Simulation summary

## AgBiS₂ (silver bismuth sulfide) [R-3m]
DFT-PBEsol results
lattice constant a: 3.989 Å
lattice constant c: 18.48 Å
density: 7.450 g/cm³
mean distance to the nearest neighbour: 2.744 Å
shortest distance from Bi to its first shell of neighbours: 2.827 Å
longest distance from Bi to its first shell of neighbours: 2.827 Å
measured: a = 4.07, c = 19.06 Å (β, matildite); AgBiS2 (matildite, P-3m1): density = 7.07 g/cm³

## SiGe [P-6m2], -1.5% biaxial strain in the (10-10) plane
GFN1-xTB (tight binding) results
energy relative to the unstrained cell: 4.992 meV/atom
mean in-plane stress, positive in tension: -2.309 GPa

## ordered Hf₀.₂₅Zr₀.₇₅O₂ [I-42m], (110) in-plane biaxial strain of +1.5%
DFT-PBEsol results
lattice constant a: 5.072 Å
lattice constant c: 10.50 Å
density: 7.133 g/cm³
mean distance to the nearest neighbour: 2.060 Å
shortest distance from Zr to its first shell of neighbours: 2.055 Å
longest distance from Zr to its first shell of neighbours: 2.087 Å

## Zn₂VAs₂O₉ [I4cm]
DFT (r2SCAN) results
largest spin moment on one atom: 1.080 μB

## MoTaAs₃ [C2/m], uniaxially strained by +0.5% along [100]
DFT-PBE results
lattice constant a: 13.56 Å
lattice constant b: 3.331 Å
lattice constant c: 9.795 Å
density: 9.075 g/cm³
mean distance to the nearest neighbour: 2.562 Å
shortest distance from Mo to its first shell of neighbours: 2.536 Å

## Fe₃Co₂ [Fmmm], (100) in-plane biaxial strain of +1%
MEAM (force field) results
volume: 11.5 Å³/atom

## CdZn₅S₄Se₂ [P3m1]
MACE-MPA-0+D3(BJ) (machine-learned potential) results
shear modulus (Hill average): 25.34 GPa
Young's modulus (Hill average): 67.75 GPa
elastic constant C11: 104.0 GPa
elastic constant C12: 56.53 GPa
elastic constant C13: 43.10 GPa
elastic constant C33: 130.3 GPa

## BaSnGe₃O₉ [P-6c2], pressurized to 16 GPa
WC results
theoretical band gap: 3.57 eV

## Hf₅Zr₂N₇ [C2/m], (010) in-plane biaxial strain of -1%
PET-OMAD-S (machine-learned potential) results
volume: 11.3 Å³/atom

## P (phosphorus) [Cmce], (010) in-plane biaxial strain of +0.5%
PBE+D3(BJ) results
remark: without LO-TO splitting
highest zone-center phonon: 458 cm-1
measured: unstrained P (orthorhombic A17 black phosphorus, Cmce): highest zone-centre phonon = 467 cm⁻¹ (Raman)

## ordered Sn₀.₅Si₀.₅Se₂ [C2]
PBE+D3 results
hole mass (harmonic mean over directions): 0.979 m_e

## TiCoNi₂Al₂ [Amm2], uniaxially strained by +1.6% along [010]
DFT (r2SCAN) results
volume: 12.4 Å³/atom

## Ag₂CuSn [Pmm2]
PET-MAD-S 1.6 (machine-learned potential) results
bulk modulus: 91 GPa

## ZrNbCN [P4/mmm], P4/mmm atomic arrangement with 67% mixed pairs
DFT-PBE results
theoretical band gap: 0.00 eV

## Cs₂SnBr₃I₃ [Fmm2], +2.25% biaxial strain in (001), no Poisson relaxation
DFT-PBE results
mean distance to the nearest neighbour: 3.080 Å
shortest distance from I to its first shell of neighbours: 2.896 Å
longest distance from I to its first shell of neighbours: 2.903 Å

## vacancy-ordered double perovskite rubidium hexaiodopalladate, uniaxially strained by +1.5% along [111]
DFT-PBEsol results
volume: 37.7 Å³/atom
measured: unstrained Rb2PdI6 (Fm-3m): volume = 38.87 Å³/atom (diffraction)

## ordered Sn₀.₅Ge₀.₅S₀.₅Se₀.₅ [Pmc2₁]
DFT-PBEsol results
volume: 22.7 Å³/atom

## TiVSi₄ [Amm2], (010) in-plane biaxial strain of +1.2%
DFT-PBEsol results
lattice constant a: 3.595 Å
lattice constant b: 3.423 Å
lattice constant c: 13.17 Å
density: 4.328 g/cm³
mean distance to the nearest neighbour: 2.476 Å
shortest distance from Si to its first shell of neighbours: 2.398 Å

## HfMo₅CN₅ [P3m1], -4.5% biaxial strain in (11-20), no Poisson relaxation
DFT-PBE results
theoretical band gap: 0.00 eV

## K₃BrI₂ [P4/mmm]
PET-OMAD-S (machine-learned potential) results
elastic constant C44: 2.85 GPa

## BaHfGeCl [R3m]
DFT (LDA) results
density of states within about 0.2 eV of the Fermi level: 0.627 states/eV per atom
mean Fermi velocity: 3.440 10⁵ m/s

## CsPbBr₂I [P4/mmm], (100) in-plane biaxial strain of +1.6%
PET-OMat-S (machine-learned potential) results
remark: without LO-TO splitting
highest zone-center phonon: 69 cm-1

## rock-salt SnTe [Fm-3m]
DFT (r2SCAN) results
lattice constant a: 6.358 Å
density: 6.367 g/cm³
mean distance to the nearest neighbour: 3.179 Å
shortest distance from Sn to its first shell of neighbours: 3.179 Å
longest distance from Sn to its first shell of neighbours: 3.179 Å
measured: a = 6.313 Å (fcc, 298 K), density = 6.48 g/cm³

## 2H-copper indium oxide, (0001) in-plane biaxial strain of -3%
PBE+D3 results
volume: 13.5 Å³/atom
measured: unstrained CuInO2 (R-3m): volume = 13.60 Å³/atom (diffraction)